When Al3Ga2Se8 (C2/m, No. 12) is calculated with MACE-MPA-0 (machine-learned potential), the bulk modulus is 51 GPa.
When CaCu4In (F-43m) (-0.75% uniaxial strain along [001]) is calculated with HSE03, the theoretical band gap is 0.00 eV.
When wurtz-stannite CdAg2SiS4 is calculated with AM05 (remark: doubtful: it includes the strain energy of another functional's geometry), the formation energy is -0.41 eV/atom.
When Ti4MoWC4 (Pm) (-0.75% biaxial strain in the (001) plane) is calculated with r²SCAN+rVV10, the density of states within about 0.2 eV of the Fermi level is 0.257 states/eV per atom.
We ran SCAN+rVV10 on ZnZr (P4/nmm) (remark: doubtful: it includes the strain energy of another functional's geometry) and found that its formation energy is -0.20 eV/atom.
We ran r²SCAN on SnAg2MgS4 (I-42m, No. 121) (on the lattice of MgAg2SnSe4) and found that its mean distance to the nearest neighbour is 2.546 Å and its mean distance from the S site to its 4 nearest neighbours is 2.616 Å.
When Ir3CoGe4 (Pm, No. 6) is calculated with r²SCAN, the density is 12.80 g/cm³, the mean distance to the nearest neighbour is 2.433 Å, the lattice constant a is 5.495 Å, the lattice constant b is 3.506 Å, the lattice constant c is 6.234 Å and the β of the conventional cell is 90.06 °.
When SrMgPdGe2 (I-4m2) is calculated with r²SCAN, the resistivity at 300 K is 17.0 μΩ cm.
We ran r²SCAN on Co3HfB (Pm-3m, No. 221) (remark: doubtful; without LO-TO splitting) and found that its highest zone-center phonon is 688 cm-1.
We ran PET-MAD-S 1.6 (machine-learned potential) on La6Al3GaGe2 (C2) and found that its shear modulus (Hill average) is 22.75 GPa, its Young's modulus (Hill average) is 59.63 GPa, its highest zone-centre vibration of the computed cell is 239.8 cm⁻¹, its energy of mixing from La2AlGa and La2AlGe in the Amm2 structure is 1.064 meV/atom, its Poisson's ratio (Hill average) is 0.311 and its longitudinal speed of sound in a polycrystal is 3.855 km/s.
We ran GFN1-xTB (tight binding) on Ga2Al2As3Sb (Fmm2) and found that its volume is 23.9 Å³/atom.
When GaAl3Mg4As4O4 (P1, No. 1) is calculated with HSE06, the hole mass (harmonic mean over directions) is 1.064 m_e and the energy of mixing from MgGaAsO and MgAlAsO in the Pca21 structure is 0.431 meV/atom.
When AlZnSbTe (R3m, No. 160) (+2% uniaxial strain along [1-100]) is calculated with GGA-PBEsol, the lowest optical phonon at the zone centre (negative if imaginary) is 43.34 cm⁻¹.
When Pd (Fm-3m, No. 225) (+1.6% biaxial strain in the (110) plane, other dimensions held) is calculated with AM05, the density of states within about 0.2 eV of the Fermi level is 2.301 states/eV per atom, the mean Fermi velocity is 2.872 10⁵ m/s, the Drude plasma energy (mean over directions) is 7.252 eV, the resistivity times mean free path, ρλ (mean over directions) is 4.179 10⁻¹⁶ Ω m², the energy relative to the unstrained cell is 9.711 meV/atom and the mean in-plane stress, positive in tension is 6.446 GPa. Experiment gives unstrained Pd (Fm-3m) a plasma energy of 6.5 eV (crystalline, Drude range up to 0.16 eV, damping 0.16 eV, optical).
We ran r²SCAN on Al2NP (Pmn21, No. 31) and found that its lattice constant a is 3.424 Å, its lattice constant b is 6.170 Å, its lattice constant c is 5.534 Å, its density is 2.811 g/cm³, its mean distance to the nearest neighbour is 2.016 Å and its shortest distance from N to its first shell of neighbours is 1.910 Å.
When TiHf3Ge2 (Fmm2, No. 42) is calculated with r²SCAN (remark: without LO-TO splitting), the highest zone-center phonon is 271 cm-1.
We ran GGA-PBEsol on Pd2NiTi3Ge3 (Amm2, No. 38) (+1.5% uniaxial strain along [100]) and found that its volume is 14.7 Å³/atom.
We ran GGA-PBEsol on RuV2Ti (F-43m, No. 216) and found that its formation energy is -0.29 eV/atom.
When MgPbSSe (P63mc, No. 186) (at 1 GPa) is calculated with rVV10, the volume is 27.3 Å³/atom.
We ran r²SCAN on Sn2Ni2ScLa (P-3m1, No. 164) and found that its resistivity times mean free path, ρλ (along c) is 21.27 10⁻¹⁶ Ω m².
We ran BEEF-vdW on orthorhombic Sb2Se3 and found that its volume is 30.5 Å³/atom. In experiments on it, the volume is 26.92 Å³/atom (diffraction).
We ran HSEsol on MgHg3S3Te (Pmn21) and found that its theoretical band gap is 1.14 eV.
We ran r²SCAN+SOC on MgYAlGe2 (P3m1) and found that its formation energy is -0.59 eV/atom.
When Al3In2PAs4 (I-4m2, No. 119) (at 8 GPa) is calculated with GGA-PBEsol, the theoretical band gap is 1.07 eV.